{"formula": "ZrRuAuZn", "sg": "No. 47", "xc": "rev-vdW-DF2", "volume per atom [Å³/atom]": 16}
{"formula": "Hf3STe2Se3", "sg": "No. 1", "xc": "r2SCAN+D3(BJ)", "volume per atom [Å³/atom]": 27}
{"formula": "GeCu2O4", "sg": "No. 15", "case": "-1.2% uniaxial strain along [100]", "xc": "hybrid DFT (HSE06)", "volume per atom [Å³/atom]": 11}
{"formula": "BaSrRh2Co2As4", "sg": "No. 21", "xc": "r2SCAN+rVV10", "volume per atom [Å³/atom]": 19}
{"formula": "β-Si3N4", "case": "at 3 GPa", "experimental value": "Si3N4 (P63/m) at ambient pressure: volume = 10.42 Å³/atom (diffraction)", "xc": "DFT (r2SCAN)", "volume per atom [Å³/atom]": 10}
{"formula": "Pb4ZnS3Se2", "sg": "I4mm", "xc": "DFT (r2SCAN)", "volume per atom [Å³/atom]": 26}
{"formula": "La2RhPtGa6", "sg": "No. 38", "xc": "DFT-PBEsol", "volume per atom [Å³/atom]": 19}
{"formula": "La2PdCuAl4", "sg": "No. 38", "xc": "PET-MAD-S 1.6 (machine-learned potential)", "volume per atom [Å³/atom]": 21}